[rVV10] Na1 Sb1 [P21/c]: calculated E_gap = 0.31 eV; vs lab value: band gap = 0.82 eV
[G0W0@PBE] O3 Sc1 Tb1 [Pnma], at the r2SCAN geometry (remark: 4f levels left out): calculated E_gap = 6.98 eV; vs lab value: O3 Sc1 Tb1 (Pnma): band gap = 5.61 eV (film, ellipsometry)
[MS2] Ga1 Li1 Se2 [Pna21]: calculated E_gap = 2.67 eV; vs lab value: band gap = 3.13 eV (295 K, optical transmittance)
[HSE] alpha-Al2O3, at the r2SCAN geometry: calculated E_gap = 8.10 eV; vs lab value: band gap = 8.75 eV (α, corundum)